Calculated properties

* RbScHf2O6 in Amm2, no. 38, at 7.5 GPa: GLLB-SC harmonic average of the effective mass of holes over crystal directions 1.933 m_e
* SrFI in P63/mmc: SevenNet-l3i5 (machine-learned potential) formation energy from the elements -2.86 eV per atom
* Sn7Si in P-43m, no. 215: PBE (remark: doubtful) Voigt–Reuss–Hill shear modulus 18.04 GPa, aggregate Young's modulus Y (VRH) 47.06 GPa, C11 62.30 GPa, C12 28.84 GPa, C44 18.98 GPa, Voigt-Reuss-Hill Poisson ratio ν_VRH 0.304
* HfSi2 in Fddd, no. 70, keeping the TiSi2 lattice: LAK N(E) within ~0.2 eV of EF 0.250 states/eV per atom
* ScSbSe2Te in R3m, no. 160, (0001) plane strained biaxially by -0.8%: LDA (remark: doubtful) N(E) within ~0.2 eV of EF 0.131 states/eV per atom
* Cd8S5Se3 in P3m1, no. 156: Stillinger-Weber (force field) volume 25.9 Å3/atom
* FeNiB2 in Pmc21, -2.25% uniaxial strain along [100], other dimensions held: PBE total energy per atom referenced to zero strain 6.345 meV atom⁻¹, uniaxial normal stress (compression negative) -10.97 GPa
* FeCoB2 in Pmn2_1, no. 31: PET-OMat-S (machine-learned potential) Voigt–Reuss–Hill shear modulus 139.8 GPa, aggregate Young's modulus Y (VRH) 358.7 GPa, Voigt-Reuss-Hill Poisson ratio ν_VRH 0.282, aggregate compressional wave velocity VP 8.003 km s⁻¹, speed of sound (shear waves, polycrystal) 4.406 km s⁻¹, Debye temperature from elastic constants 735.3 K
* ZrOS in P-4m2, no. 115, at 5 GPa: PBEsol (remark: doubtful) c 7.116 Å
* Zr3TiZn8 in R3m, no. 160, ε_[0001] = +1.5%, uniaxial: r²SCAN volume 16.2 Å3/atom
* LaRe3Si2 in P6/mmm, no. 191, (0001) plane strained biaxially by +2%: PET-OMAD-S (machine-learned potential) volume 17.3 Å3/atom
* CdSe in P63mc, on the lattice of CdS: PBEsol average nearest-neighbor distance 2.525 Å, average nearest-neighbor distance at the 4-coordinate Se site 2.526 Å
* Co2FeAl in Cmmm, no. 65: SCAN calculated E_gap 0.00 eV
* Sn5Si7 in Cm, no. 8: PBEsol volume 25.5 Å3/atom
* GaScN2 in P3m1, no. 156: MACE-MPA-0 (machine-learned potential) volume 13.1 Å3/atom
* HfWCN in P4/mmm, no. 123: PBE lowest optical phonon frequency at Γ (imaginary shown as negative) 83.52 cm^-1
* Sb2Te3, 2D form: HSE06 electron affinity 4.12 eV
* HfSiO4 in P2, no. 3: SevenNet-0+D3(BJ) (machine-learned potential) volume 16.5 Å3/atom; vs experimental value: HfSiO4 (I41/amd): volume = 10.73 Å³/atom (diffraction)
* Cd2SSe in P3m1, no. 156, (11-20) plane strained biaxially by +3%: Stillinger-Weber (force field) (remark: without LO-TO splitting) ω_max(Γ) 352 cm^-1
* TiO2 in P3_221, no. 154: PET-OMAD-S (machine-learned potential) (remark: without LO-TO splitting) ω_max(Γ) 967 cm^-1; vs experimental value: TiO2 (rutile, P42/mnm): highest zone-centre phonon = 826 cm⁻¹ (B2g, highest Raman-active mode)
* SiGe in P2_1/m, no. 11, (001) plane strained biaxially by +2%: HSE06 calculated direct gap Eg,dir 1.129 eV
* antiperovskite Co3InN: PBEsol N(E) within ~0.2 eV of EF 0.663 states/eV per atom, spin polarization P close to the Fermi level -30.82 %, largest atomic spin magnetic moment 0.867 μB, ħω_p (directional average) 3.361 eV, (ρλ)_avg over directions 12.53 10⁻¹⁶ Ω m²
* InGa2Al2P5 in R3m, no. 160, (11-20) plane strained biaxially by -3%: PBEsol electron effective mass 0.36 m_e
* SnGe2Si2 in Cm, no. 8, +1.5% biaxial strain parallel to (001), zero out-of-plane strain: PBEsol calculated direct gap Eg,dir 0.374 eV